Computed values

| compound | symmetry | system | method | remark | result | experiment |
|---|---|---|---|---|---|---|
| orthorhombic Ti-Cr-Ni compound Ti6CrNi5 | Cmmm | - | DFT-r2SCAN | - | calculated density 6.550 g/cm³; average distance from each atom to its closest neighbor 2.562 angstrom; a 4.256 angstrom; unit cell dimension b 12.69 angstrom; unit-cell parameter c 5.938 angstrom; mean bond length between the Ni site and its 8 nearest neighbours 2.593 angstrom | - |
| rhombohedral silver copper chloride (AgCuCl6) | R-3 | P = 4.5 GPa | DFT-HSE06 | doubtful | calculated direct gap Eg,dir 0.506 eV | - |
| cubic ordered NiSi0.5Ge0.5 | Fm-3m | P = 12 GPa | DFT (LDA) | - | DOS near EF (about ±0.2 eV) 0.329 states/eV per atom; average Fermi velocity 6.869 10⁵ m/s | - |
| tetragonal niobium cobalt platinum silicide (Nb4Co3PtSi8) | I-42m | - | PET-OMat-S (machine-learned potential) | without LO-TO splitting | top zone-centre optical mode 409 cm-1 | - |
| monoclinic calcium sodium iodide (CaNa2I4) | C2/m | - | DFT-PBEsol | - | formation energy -1.54 eV/atom | - |
| alpha-Al2SrO4 | - | -1.5% (010) biaxial strain | DFT-r2SCAN | - | a 5.090 angstrom; unit cell dimension b 8.921 angstrom; unit-cell parameter c 8.326 angstrom; calculated density 3.618 g/cm³; average distance from each atom to its closest neighbor 1.856 angstrom; shortest O–neighbor distance in the first coordination shell 1.735 angstrom | Al2SrO4 (P21): a = 8.447, b = 8.816, c = 5.163 Å (diffraction, on the paper's own axes) |
| rock-salt HfN | - | +2.4% strain applied along the [111] axis | DFT-r2SCAN | - | calculated band gap 0.00 eV | unstrained HfN (Fm-3m): band gap = 0 eV (a metal, no gap) |
| SnGe2SiO8 | Cmmm | +0.8% uniaxial strain along [010] | HSE06@PBE | - | calculated direct gap Eg,dir 3.731 eV | - |
| Al3SbSeS2 | Cm | on the lattice of Al3AsSeS2 | rev-vdW-DF2 | - | DOS near EF (about ±0.2 eV) 0.433 states/eV per atom | - |
| trigonal ordered Hg0.25Zn0.75S | P3m1 | ε_biax = +2% in the (0001) plane, all other strains zero | evGW0@r²SCAN | - | calculated direct gap Eg,dir 1.980 eV | - |
| rhombohedral cesium rubidium tin oxide (CsRbSn2O3) | R-3m | +2.4% shear deformation between [1-100] and [0001] | MACE-MPA-0+D3(BJ) (machine-learned potential) | - | energy relative to the unstrained structure 0.455 meV/atom; tangential stress 0.235 GPa | - |
| VC | P-6m2 | - | DFT-r2SCAN | - | B0 287 GPa | - |
| Ta2HfGe3C6 | P3m1 | - | DFT (LDA) | - | DOS near EF (about ±0.4 eV) 0.307 states/eV per atom | - |
| tetragonal CuFeAg2P2O8 | P-4 | uniaxial strain ∥ [001]: +3%, transverse dimensions constant | DFT-PBEsol | - | magnetic moment 0.36 Bohr magnetons per atom | - |
| ZnGa2SnN4 | Pm | - | SOGGA11 | - | polycrystalline shear wave velocity 3.453 km s⁻¹; Debye temperature ΘD from the average sound velocity 496.4 K | - |
| MnCoAl | I4mm | - | DFT-PBEsol | - | C12 83.06 GPa; C13 143.9 GPa; C33 208.6 GPa; C44 139.6 GPa; maximum site-projected spin moment 2.030 μ_B; magnetocrystalline anisotropy per atom (positive favours an easy axis over an easy plane) 0.145 meV/atom | - |
| Ca2MnI6 | R-3 | - | DFT (LDA) | - | maximum site-projected spin moment 4.173 μ_B | - |
| anticotunnite Mg2Si | - | +0.8% strain applied along the [001] axis | DFT-r2SCAN | - | volume 19.5 A^3/atom | unstrained Mg2Si (Fm-3m): volume = 21.34 Å³/atom (diffraction) |
| orthorhombic Ni-Fe-Co compound Ni6FeCo5 | Immm | - | MEAM (force field) | without LO-TO splitting | top zone-centre optical mode 317 cm-1 | - |
| SiGeO4 | I-4 | +3.6% shear strain between [100] and [001] | DFT-r2SCAN | doubtful: two programs disagree under PBEsol | hole conductivity effective mass (directional harmonic mean) 4.368 m₀ | - |
| monoclinic nickel iridium selenide (NiIr2Se4) | C2/m | -1.6% strain applied along the [001] axis | DFT-PBEsol | - | calculated band gap 0.00 eV | - |
| trigonal Fe-Co-In compound FeCoIn | P3m1 | - | TASK | - | magnetic moment 1.39 Bohr magnetons per atom | - |
| moganite (SiO2) | C2/c | +1.6% biaxial strain in the (010) plane | non-SCC DFTB (tight binding) | - | energy relative to the unstrained structure 1.132 meV/atom; average in-plane stress (σxx + σyy)/2 (tensile > 0) 0.883 GPa | - |
| Mn2C | I4/mcm | on the lattice of Mn2B | mTASK | - | calculated band gap 0.00 eV | - |